Calculated properties

[LDA] Pb₂NI in R3̄m: elastic Debye temperature = 169.6 K
[MACE-MPA-0 (machine-learned potential)] ZrNb₂CN₂ in I4/mmm, -1.5% biaxial strain in the (110) plane: volume = 11.4 Å³/atom
[PBE] CoNiC₂O₆ in R3̄, +0.8% biaxial strain in the (10-10) plane: lattice constant c = 15.08 Å, density = 4.163 g/cm³, mean distance to the nearest neighbour = 1.460 Å, shortest distance from Ni to its first shell of neighbours = 2.092 Å, longest distance from Ni to its first shell of neighbours = 2.112 Å, strain normal to the (10-10) plane = -0.569 %
[revPBE] quartz (SiO₂) in P3₂21, -2% biaxial strain in the (0001) plane: volume = 12.9 Å³/atom; vs experimental value: unstrained SiO2 (P3221): volume 12.56 Å³/atom (298 K, diffraction)
[PBEsol] Pd₄Ni₃ in R3̄m, +1% biaxial strain in the (0001) plane: calculated band gap = 0.00 eV
[LAK] rock-salt CsCl, at 2 GPa: calculated band gap = 5.51 eV; vs experimental value: CsCl (Pm-3m) at ambient pressure: band gap 8.3 eV
[MACE-MPA-0 (machine-learned potential)] AgBGe in P63/mmc (remark: doubtful: it relaxed to a cell whose proportions differ from the given one's by over 8%): energy of formation = 0.48 eV/atom
[PBE] TiNb₂TaC₄ in P2/m, +4.5% uniaxial strain along [100], other dimensions held: density of states within about 0.2 eV of the Fermi level = 0.365 states/eV per atom, energy relative to the unstrained cell = 34.71 meV/atom, uniaxial stress, positive in tension = 21.73 GPa
[PBEsol] TaNbN₂ in Imm2, -1% biaxial strain in the (100) plane: density of states within about 0.2 eV of the Fermi level = 0.077 states/eV per atom, energy relative to the unstrained cell = 5.353 meV/atom, mean in-plane stress, positive in tension = -7.936 GPa
[AM05] Sr3ReH7 in P63/mmc, +1.5% uniaxial strain along [0001]: hole mass (harmonic mean over directions) = 2.240 m_e
[PBEsol] YRu3Si2 in P6/mmm, +3% biaxial strain in the (10-10) plane: volume = 16.2 Å³/atom
[r2SCAN] Mg5CdO6 in Cmmm, at 5 GPa: lattice constant a = 4.300 Å, lattice constant b = 12.78 Å, lattice constant c = 4.289 Å, density = 4.649 g/cm³, mean distance to the nearest neighbour = 2.078 Å, mean distance from the Cd site to its 6 nearest neighbours = 2.187 Å